Simulation summary

RS-DDH run on La2 S1 Te2 (Cmc21, orthorhombic), Bi_Te defect (10-fold site), 1 in 12 finished: computed widest gap near the Fermi level = 0.988 eV, computed gap between filled and empty levels = 0.988 eV, net spin moment of the cell = 1 μB, largest spin moment on one atom = 0.409 μB
rev-vdW-DF2 run on sudovikovite (PtSe2), Ga_Pt defect, 1 in 9 finished: substitution energy = -0.05 eV
HSE06 hybrid DFT run on pyrite-type ZnO2 finished: computed widest gap near the Fermi level = 4.477 eV, computed gap between filled and empty levels = 4.477 eV [experiment: ZnO2 (Pa-3): band gap 4.6 eV (nanostructure, optical absorption)]
DFT (PBEsol) run on CdZnIn4O8 (R3m), neutral H interstitial, 28-atom cell, from the pure elements finished: formation energy = -0.20 eV